First-principles data

rhombohedral CoLa2Si (space group #160); DFT-r2SCAN; volume per atom 28.0 A^3/atom
HgZn3STe3 (space group P3m1), +1.6% biaxial strain in the (10-10) plane; DFT-HSE06; volume per atom 28.7 A^3/atom
CrB-type YGe, uniaxial [100] strain of -3.6%; r2SCAN+SOC; volume per atom 22.4 A^3/atom
trigonal Si5Sn (space group #156); GFN1-xTB (tight binding); volume per atom 23.4 A^3/atom
SrS2 (space group I4/mcm); rMS-RPBEl; volume per atom 25.1 A^3/atom
InAl2Ga3N6 (space group P1); r2SCAN+D3(BJ); volume per atom 11.5 A^3/atom
Pb2MgSnS4 (space group P2/m); DFT-r2SCAN; volume per atom 23.9 A^3/atom
hexagonal Zn3Rh2Y (space group #191); BLYP; volume per atom 17.5 A^3/atom
trigonal RhLa2 (space group #164); vdW-DF; volume per atom 35.1 A^3/atom
orthorhombic In2Ba2O5 (space group #46), ε_biax = +2% in the (001) plane; DFT-r2SCAN; volume per atom 17.4 A^3/atom [lab value: unstrained In2Ba2O5 (Ima2): volume = 16.97 Å³/atom (diffraction)]
tetragonal Pd4W (space group #87); MACE-MPA-0 (machine-learned potential); volume per atom 15.2 A^3/atom
monoclinic AlWS4 (space group #12); DFT-PBEsol; volume per atom 17.7 A^3/atom
tetragonal PbCu2Mg3 (space group #123); DFT-r2SCAN; volume per atom 18.7 A^3/atom
cubic Mo4NbTi (space group #216); MACE-MPA-0 (machine-learned potential); volume per atom 16.8 A^3/atom
tetragonal Ni2PdVGe2 (space group #99); HISS; volume per atom 13.1 A^3/atom
hexagonal Cu2AsTe (space group #187); HISS; volume per atom 18.1 A^3/atom
monoclinic Ga2GeTe4 (space group #12); HSE12s (remark: doubtful: this method may have relaxed the cell to another structure than the given one); volume per atom 31.4 A^3/atom
monoclinic ordered ZnS0.5Te0.5 (space group #5); PET-OMat-S (machine-learned potential); volume per atom 24.7 A^3/atom
hexagonal Ag2Hf (space group #191); DFT-PBEsol; volume per atom 17.8 A^3/atom
rhombohedral TaScMg2O6 (space group #146), ε_biax = +1.5% in the (0001) plane; r2SCAN+rVV10; volume per atom 11.1 A^3/atom
trigonal YLiSe2 (space group #156); MS2; volume per atom 25.1 A^3/atom
trigonal Ru2BaO6 (space group #162); DFT-r2SCAN; volume per atom 14.8 A^3/atom
tetragonal Cu2RhIr (space group #99); DFT (LDA); volume per atom 12.4 A^3/atom
trigonal YRbS2 (space group #164); WC; volume per atom 26.7 A^3/atom [lab value: YRbS2 (R-3m): volume = 26.95 Å³/atom (302 K, diffraction)]
tetragonal CuSrCl4 (space group #140); HSEsol (remark: not the ground state); volume per atom 24.2 A^3/atom
Heusler AlRu2Nb; DFT-PBEsol; volume per atom 14.4 A^3/atom [lab value: volume = 14.43 Å³/atom (diffraction)]
hexagonal Y2O3 (space group #194); DFT (LDA); volume per atom 14.6 A^3/atom [lab value: Y2O3 (Ia-3): volume = 14.81 Å³/atom (diffraction)]
rhombohedral SbAlPAs (space group #160); SevenNet-l3i5 (machine-learned potential); volume per atom 28.0 A^3/atom
tetragonal Zn5OSe4 (space group #119); DFT-HSE06; volume per atom 20.3 A^3/atom
monoclinic Ge7C (space group #8); DFT-PBEsol; volume per atom 19.7 A^3/atom
orthorhombic Al5Ta (space group #38); WC; volume per atom 16.2 A^3/atom
orthorhombic Au3Si (space group #47); DFT-r2SCAN; volume per atom 17.2 A^3/atom